Calculated properties

We ran DFT-PBEsol on L10 FeNi (space group P4/mmm) and found that its lattice parameter a is 2.477 Å, its unit-cell parameter c is 3.543 Å, its ρ_calc is 8.753 g/cm³, its average nearest-neighbour interatomic distance is 2.477 Å and its shortest nearest-neighbor distance is 2.477 Å. In the lab, it shows a = 2.533, c = 3.582 Å (diffraction). In the lab, FeNi (tetrataenite, P4/mmm) shows a density of 8.275 g/cm³ (calculated from cell).

When Ga₄AlBN₄Bi₂ (space group Cm) is calculated with MACE-MPA-0 (machine-learned potential) (remark: doubtful: it relaxed to a cell whose proportions differ from the given one's by over 8%), the atomic volume is 17 Å^3/atom.